- ordered Zr0.5Ti0.5Si2 [Amm2]: GGA-PBEsol (remark: doubtful: it includes the strain energy of another functional's geometry) formation energy -0.70 eV/atom
- Sc4SeTe4S, sheet: r²SCAN (remark: doubtful: it includes the strain energy of another functional's geometry) formation energy -1.44 eV/atom
- Ga3Al5P7Sb [Cm]: GGA-PBE formation energy -0.46 eV/atom
- SnSi2Ge3 [Cmc2_1]: PET-MAD-S 1.6 (machine-learned potential) formation energy 0.04 eV/atom
- PtPd5Ge3 [Amm2]: GGA-PBEsol formation energy -0.56 eV/atom
- SrCsBrCl2 [P4mm]: PET-MAD-S 1.6 (machine-learned potential) formation energy -2.56 eV/atom
- B2TaNbO8 [I-4m2]: GGA-PBE formation energy -2.64 eV/atom
- VScSr2O6 [I4/m]: GGA-PBEsol formation energy -3.09 eV/atom
- β-Si3N4: WC (remark: doubtful: it includes the strain energy of another functional's geometry) formation energy -1.16 eV/atom [experiment: formation enthalpy = -828 kJ/mol (powder, 298.15 K, fluorine combustion calorimetry)]
- ZrW3O8 [P1]: vdW-DF-cx (remark: doubtful: it includes the strain energy of another functional's geometry) formation energy -2.25 eV/atom
- AlInNSb [R3m]: PET-MAD-S 1.6 (machine-learned potential) formation energy -0.10 eV/atom
- WMo3SeTe7 [P3m1]: r²SCAN+rVV10 (remark: doubtful: it includes the strain energy of another functional's geometry) formation energy -0.28 eV/atom
- MoVGe4 [P2_1/m]: PET-OMat-S (machine-learned potential) formation energy -0.13 eV/atom
- Ti4Si3Ge [Fmmm]: SCAN (remark: doubtful: it includes the strain energy of another functional's geometry) formation energy -0.52 eV/atom
- PtSn2SSe5 [Cm], sheet, 1 ML: rev-vdW-DF2 formation energy -0.30 eV/atom
- Au3Pd2Sb2Si3 [P2/m]: PET-OMat-S (machine-learned potential) formation energy -0.03 eV/atom
- SnHfS2Se2 [P2/m]: LDA (remark: doubtful: it includes the strain energy of another functional's geometry) formation energy -0.91 eV/atom
- MoNbTa2Ti4C8 [Pm]: GGA-PBEsol formation energy -0.72 eV/atom
- Si4Ge3C [P-43m]: r²SCAN formation energy 0.21 eV/atom
- CrIn2O6 [P-31m]: GGA-PBEsol formation energy -1.40 eV/atom
- CrPtTe2 [P-3m1]: GGA-PBEsol formation energy -0.04 eV/atom
- Sn3Ge5Si4C4 [Cm]: r²SCAN formation energy 0.24 eV/atom
- CuAgS [Pnma]: PET-OMAD-S (machine-learned potential) formation energy -0.12 eV/atom
- PtCoGeSi [Pmc2_1]: optB88-vdW (remark: doubtful: it includes the strain energy of another functional's geometry) formation energy -0.37 eV/atom
- ordered Mg0.25Zn0.75O [Pm]: SevenNet-l3i5+D3(BJ) (machine-learned potential) formation energy -1.77 eV/atom
- Al2CTe [R3m]: PET-MAD-S 1.6 (machine-learned potential) formation energy -0.07 eV/atom
- TiP2O7 [P21]: WC (remark: doubtful: it includes the strain energy of another functional's geometry) formation energy -2.43 eV/atom
- SnZrSe4 [P2/m]: LDA formation energy -0.79 eV/atom
- YLaP2O8 [I-4m2]: GGA-PBE (remark: doubtful: it includes the strain energy of another functional's geometry) formation energy -2.99 eV/atom
- In2AlSc3N6 [Cm]: GGA-PBEsol formation energy -1.13 eV/atom
- Ge2SSe [Pmc21]: LDA (remark: doubtful: it includes the strain energy of another functional's geometry) formation energy -0.28 eV/atom
- Si2CSn [I-42d]: MACE-MPA-0 (machine-learned potential) formation energy 0.33 eV/atom